Computed values

At the r²SCAN level, Mg4PtCu [I422] shows a ΔEf of -0.43 eV per atom.
Experimentally, GeAs (monoclinic layered, C2/m) has a band gap of 0.8 eV (single crystal, 77 K, scanning tunnelling spectroscopy). At the HSE level, GeAs (germanium monoarsenide) [R3m] shows a calculated energy gap of 0.64 eV.
According to r²SCAN, the cubic BaMoO3(210) surface has a surface energy per unit area of 1.47 J m⁻².
At the rev-vdW-DF2 level, AsInS3 [Cmc2_1] shows a crystal density of 4.33 g/cc and a signed distance to the hull of all other phases (positive above) of 10 meV/atom.
At the AFQMC on cohesion (with the RPA's size correction) level, CsNaO4Zn3 [Cm] shows a cohesive energy from auxiliary-field quantum Monte Carlo of 3.49 eV per atom and a fraction of the cohesive energy due to electron correlation of 45 %.
According to r²SCAN, Co2Ge2Sr [I4/mmm] has a bulk modulus K of 71 GPa.
At the r²SCAN level, Co5V [Cmmm] shows a mean atomic volume of 11.0 Å3/atom.
According to r²SCAN, Ir5Mn [C2/m] has a bulk modulus K of 316 GPa.
At the r²SCAN level, Ba5Mn4O21Y8 [I4/m] shows a ΔEf of -3.20 eV per atom.
In the lab, SrFe12O19 (P63/mmc) shows a smallest direct gap of 1.7 eV and a density of 5.14 g/cm³ (magnetoplumbite, 298 K, theoretical (X-ray) density). At the r2SCANh level, SrFe12O19 (SrM) [P6_3/mmc] shows a calculated min. direct gap of 2.55 eV, a crystal density of 5.16 g/cc and a signed distance to the hull of all other phases (positive above) of 1 meV/atom.
According to r²SCAN, Ba2O5Sc2 [Ima2] has a crystal density of 5.03 g/cc, a signed distance to the hull of all other phases (positive above) of 33 meV/atom and a cohesion energy of 6.33 eV per atom.
At the r²SCAN level, O6Ta2Ti [C2/m] shows a ΔEf of -3.05 eV per atom.
According to r²SCAN, the (100) surface of CaAu3Si [P4/nmm] has a surface energy per unit area of 0.82 J m⁻².
According to r2SCAN+U, ZnMnTi2O6 [R-3] has a G-modulus of 64 GPa and a Young's modulus of 172 GPa.
According to r²SCAN, Sc3In5TaO14 [P321] has a ΔEf of -2.39 eV per atom.
At the r²SCAN level, Ni6O7 [P-1] shows a bulk modulus K of 182 GPa.
At the r²SCAN level, AsCaLi [Pnma] shows a G-modulus of 37 GPa and a Young's modulus of 87 GPa.
According to r²SCAN, Li2SnSe3 [Cc] has a bulk modulus K of 28 GPa.
At the r²SCAN level, monazite-type calcium selenate shows a net spin moment of 0.00 μB/atom.
According to r²SCAN, Sc5Ni2Bi [I4/mcm] (remark: the crystal is unstable) has an energy liberated on incorporation of H2 of 2.27 eV per molecule.
At the r2SCAN+rVV10 level, YSbS4 [P-1] shows a mean atomic volume of 26.0 Å3/atom.
At the r²SCAN level, the orthorhombic lanthanum indium oxide(120) surface shows a surface energy per unit area of 1.31 J m⁻².
In experiments on SrZn2 (Imma), the volume is 24.28 Å³/atom (diffraction). According to r²SCAN, SrZn2 [P6/mmm] has a mean atomic volume of 25.1 Å3/atom.
At the r²SCAN level, BHo4S3 [Cmmm] shows a relative excess of the density of states just below the Fermi level over that just above of -1.2 % and a smaller of the densities of states just below and just above the Fermi level of 0.27 per eV per atom.
According to HSEsol, Cu5FeO8 [F-43m] has a calculated min. direct gap of 1.03 eV, a crystal density of 6.12 g/cc and a signed distance to the hull of all other phases (positive above) of 155 meV/atom.
At the r²SCAN level, Ag3F5 [P2_1/m] shows a calculated energy gap of 0.61 eV.
At the r²SCAN level, C3Tb2W2 [C2/m] shows a crystal density of 11.51 g/cc, a signed distance to the hull of all other phases (positive above) of -28 meV/atom and an electronic DOS g(EF) of 0.21 per eV per atom.
At the r2SCAN+U level, CrCsF6Mn [Imma] shows a net spin moment of 0.00 μB/atom.
According to r²SCAN, B6Cr2Y [Immm] (spin-restricted) has a ΔEf of -0.55 eV per atom.
According to r²SCAN, ZrFe5Si3 [P4/mmm] has a G-modulus of 79 GPa and a Young's modulus of 206 GPa.
According to r²SCAN, pyrochlore Mn2O7Y2 has a bulk modulus B of 211 GPa, a G-modulus of 121.5 GPa and a Young's modulus of 306 GPa.
As measured, BaGe2 (Pnma) has a band gap of 1.0 eV (orthorhombic). At the HSEsol level, BaSi2-type barium digermanide shows a calculated energy gap of 0.88 eV.